Within PET-OMat-S (machine-learned potential), rhombohedral AlInGa2S6 [R3] (+1.8% shear strain between [0001] and [1-100]) is found to have an E_strained − E_unstrained of 0.246 meV per atom and a shearing stress (τ) of 0.240 GPa.

trigonal GaAl2SbAs2 [P3m1] was studied in PET-OMAD-S (machine-learned potential), where its isotropic shear modulus μ (Hill approximation) equals 32.71 GPa, its Young's modulus E in the Hill approximation equals 82.85 GPa, its C11 equals 106.3 GPa, its C12 equals 36.15 GPa, its C13 equals 31.47 GPa and its C33 equals 121.8 GPa.

1T-stannic selenide [P-3m1] was studied in PET-OMat-S+D3(BJ) (machine-learned potential) (remark: without LO-TO splitting), where its highest Γ-point phonon frequency equals 247 cm^-1.

Within rev-vdW-DF2, rhombohedral Zn3GeO4 [R3m] (+0.5% biaxial strain in the (0001) plane) is found to have an average volume per atom of 13 Å3/atom.

orthorhombic NaAlSTe [Pmm2] was studied in r²SCAN, where its average volume per atom equals 28 Å3/atom.

rhombohedral elemental antimony was studied in PBEsol, where its average volume per atom equals 30 Å3/atom. Experimentally, it has a volume of 30.20 Å³/atom (diffraction).

Within PBE, orthorhombic NiPdSi2 [Pmn2_1] is found to have a mass per unit volume of 6.701 g cm⁻³, a mean nearest-neighbor separation of 2.358 Å, a unit-cell parameter a of 3.409 Å, a length of lattice vector b of 5.433 Å, a lattice constant c of 5.921 Å and a mean distance d_avg of the 10 nearest atoms from the Ni site of 2.590 Å.

cinnabar-type mercury(II) selenide [P3_121] was studied in HSE06, where its theoretical smallest direct gap equals 1.112 eV. In the lab, HgSe (F-43m) shows a band gap of 0.0 eV (zero-gap material).